formula & space group & system & method & remark & result & measured \\
\hline
ZrTe & I41md & - & PET-OMat-S (machine-learned potential) & - & V/N 24 Å^3/atom & ZrTe (P-6m2): volume 23.68 Å³/atom (diffraction) \\
Al6 Ir1 Y1 & P4/mmm & - & SevenNet-0 (machine-learned potential) & - & V/N 19 Å^3/atom & - \\
W3NbSi8 & Cmmm & - & r2SCAN & - & density of states within about 0.4 eV of the Fermi energy 0.199 states/eV per atom & - \\
Pb1 S3 Sn1 Zn1 & P3m1 & in the PbCdSnS$_3$ lattice & HSE06 & - & calculated min. direct gap 0.790 eV & - \\
InAlO3 & R3c & -0.5% biaxial strain in the (0001) plane & SCAN+rVV10 & - & V/N 10 Å^3/atom & - \\
VTaS4 & P-1 & - & MACE-MPA-0 (machine-learned potential) & - & polycrystalline shear modulus in the Voigt-Reuss-Hill approximation 43.02 GPa; polycrystalline Young's modulus (Hill) 103.1 GPa; highest Gamma-point phonon wavenumber of the calculated cell 398.6 cm⁻¹; energy relative to the ordered P2/c structure 5.047 meV/atom; Hill-averaged Poisson ratio 0.198; isotropic aggregate V$_P$ 4.643 km/s & - \\
Bi2 Ge1 S7 Sb2 & P3m1 & - & rev-vdW-DF2 & - & harmonic mean of the directional hole effective masses 0.418 m0 & - \\
As4 Bi5 Te1 & Immm & at 2 GPa & r2SCAN & - & a 4.128 Å; unit-cell parameter b 6.017 Å; unit-cell parameter c 22.13 Å; D$_{calc}$ 8.894 g/cm^3; mean nearest-neighbour distance 2.923 Å; shortest Te–neighbor distance in the first coordination shell 3.009 Å & - \\
N2 Ta2 Ti3 Zr3 & Fmmm & - & r2SCAN & - & a 8.178 Å; unit-cell parameter b 8.748 Å; unit-cell parameter c 9.087 Å; D$_{calc}$ 8.248 g/cm^3; mean nearest-neighbour distance 2.309 Å & - \\
Ba2 Fe2 O5 & P4/mmm & - & HSE06 & not the ground state; doubtful & calculated bandgap energy 0.2 eV & - \\
Cd3 S1 Se5 Zn3 & Cm & - & Stillinger-Weber (force field) & without LO-TO splitting & highest phonon wavenumber at q = 0 (without LO–TO splitting) 367 cm⁻¹ & - \\
Cu3Au-type PtNi$_3$ & - & (111) plane strained biaxially by -1% & PBEsol & - & orbital moment m$_{orb}$ of the most strongly magnetic element 0.025 μB; strain energy 3.735 meV/atom; average in-plane normal stress (+ tensile, − compressive) -5.053 GPa & - \\
Ge2 Ru1 Ti2 & P4/mbm & - & PET-OMat-S (machine-learned potential) & - & formation energy -0.6 eV atom⁻¹ & - \\
Mn1 Se4 W1 & C2/m & - & HSE06 & - & largest atomic spin magnetic moment 3.714 μB & - \\
As4 Ta3 W1 & P-1 & - & TM & doubtful: it includes the strain energy of another functional's geometry & energy relative to the ordered Cc structure 2.444 meV/atom & - \\
C$_{28}$H$_{30}$O$_2$S$_2$ & P-1 & at 4 GPa & SCC-DFTB+LJ (tight binding) & doubtful & harmonic mean of the directional hole effective masses 3.756 m0 & - \\